First-principles data

PBEsol predicts that tetragonal Al2Co4NbTi in #115 (+1% equibiaxial strain in (001)) (remark: doubtful: the average over energy may be far from the value at the Fermi level itself, and can even change the other way) has an average DOS within approximately ±0.2 eV of the Fermi level of 0.903 states/eV per atom. revPBE gives tetragonal Al10Ni3Rh2 in #123 (+1.5% equibiaxial strain in (001)) an average DOS within approximately ±0.4 eV of the Fermi level of 0.412 states/eV per atom. PBE predicts that a two-dimensional crystal of SbVN2Cl2 (in-plane ε_xx = ε_yy = -0.8%) has an E_vac − E_F of 5.6 eV. PBE+D3 predicts that GaN (-1.5% equibiaxial strain in (11-20)) (remark: without LO-TO splitting) has a highest optical phonon frequency at Γ of 693 cm⁻¹. Experimentally, unstrained GaN (P63mc) has a highest zone-centre phonon of 692 cm⁻¹ (300 K, inelastic x-ray scattering). PBEsol predicts that monoclinic ZrCu2CaS4 in #7 (+3.6% equibiaxial strain in (100)) has a computed band gap of 0.7 eV. PET-OMAD-S (machine-learned potential) gives tetragonal PtS in #131 (remark: without LO-TO splitting) a highest optical phonon frequency at Γ of 462 cm⁻¹. PET-MAD-S 1.6 (machine-learned potential) gives TaNbP2 in P-6 a compression modulus of 139 GPa. MACE-MPA-0 (machine-learned potential) predicts that hexagonal MoZrN2 in #187 has a polycrystalline shear modulus in the Voigt-Reuss-Hill approximation of 55.10 GPa, a Hill-averaged Young's modulus of 154.8 GPa, a C11 of 340.3 GPa, a C12 of 205.7 GPa, a C13 of 235.6 GPa and a C33 of 413.6 GPa. PBE gives rhombohedral BiLiO3 in #167 a m_e* of 0.54 mₑ. LDA gives monoclinic PtSn2S5Se in #8 (+3% equibiaxial strain in (100)) a computed band gap of 0.8 eV. RPBE predicts that cubic CoSrO3 (-1% equibiaxial strain in (001)) has an average DOS within approximately ±0.2 eV of the Fermi level of 0.689 states/eV per atom, a near-E_F spin polarization of -75.53 % and a maximum local spin moment of 1.747 μB. In the lab, unstrained CoSrO3 (cubic perovskite, Pm-3m) shows an ordered moment of 2.1 μB (polycrystal, for Co, electrochemical synthesis). r2SCAN gives a two-dimensional crystal of GaSBr a hole conductivity effective mass (directional harmonic mean) of 0.439 mₑ. optB88-vdW gives graphite (C) in #194 (+0.5% equibiaxial strain in (0001)) a mean atomic volume of 9 Å3/atom. Measurements on unstrained C (P63/mmc) find a volume of 8.82 Å³/atom (diffraction). PET-MAD-S 1.6 (machine-learned potential) predicts that CdO in Fm-3m (on the lattice of CaO) has a polycrystalline shear modulus in the Voigt-Reuss-Hill approximation of 44.34 GPa, a Hill-averaged Young's modulus of 117.5 GPa, a C11 of 153.8 GPa, a C12 of 90.61 GPa, a C44 of 55.66 GPa and a Hill-averaged Poisson ratio of 0.325. r2SCAN gives 24R-SiC a hole conductivity effective mass (directional harmonic mean) of 0.588 mₑ. In experiments on SiC (4H, P63mc), the hole mass is 1 m_e (300 K). rVV10 predicts that PbMnCl6 in Pmma has a mean atomic volume of 27 Å3/atom. optB88-vdW predicts that tetragonal InSc2YN4 in #119 has a mean atomic volume of 13 Å3/atom. SevenNet-0 (machine-learned potential) gives rhombohedral NaIF2 in #166 a C11 of 11.02 GPa, a C12 of 16.84 GPa, a C13 of 21.10 GPa, a C33 of 151.9 GPa and a C44 of -0.27 GPa. PBEsol gives fcc Ru an average DOS within approximately ±0.2 eV of the Fermi level of 1.052 states/eV per atom, a mean Fermi velocity ⟨v_F⟩ of 6.903 10⁵ m/s, a polycrystalline shear modulus in the Voigt-Reuss-Hill approximation of 199.6 GPa, a Hill-averaged Young's modulus of 501.5 GPa, a C11 of 514.4 GPa and a C12 of 257.3 GPa. When Ru (P63/mmc) is measured, the Young's modulus is 430 GPa. When Ru (hcp, P63/mmc) is measured, the shear modulus is 173 GPa. LDA gives zinc blende SiGe a polycrystalline shear modulus in the Voigt-Reuss-Hill approximation of 58.59 GPa, a Hill-averaged Young's modulus of 143.1 GPa, a relative total energy (P3m1 phase taken as zero) of 3.36 meV atom⁻¹, a Hill-averaged Poisson ratio of 0.221 and an empirical-model Hv of 8.847 GPa. WC gives a sheet of BAs an ionization energy of 5.0 eV. r2SCAN predicts that orthorhombic NbTa2RuO8 in #65 has an average DOS within approximately ±0.4 eV of the Fermi level of 0.188 states/eV per atom. PBE+D3(BJ) gives demicheleite-(Br) (BiSBr) ([001] axis strained uniaxially by -2.4%) a mean atomic volume of 27 Å3/atom. Measurements on unstrained BiSBr (Pnma) find a volume of 26.00 Å³/atom (diffraction). PET-MAD-S 1.6 (machine-learned potential) gives ScAlO3 in R3c (-1.6% biaxial strain in the (0001) plane) a mean atomic volume of 10 Å3/atom. Experimentally, unstrained ScAlO3 (Pnma) has a volume of 9.30 Å³/atom (293 K, diffraction).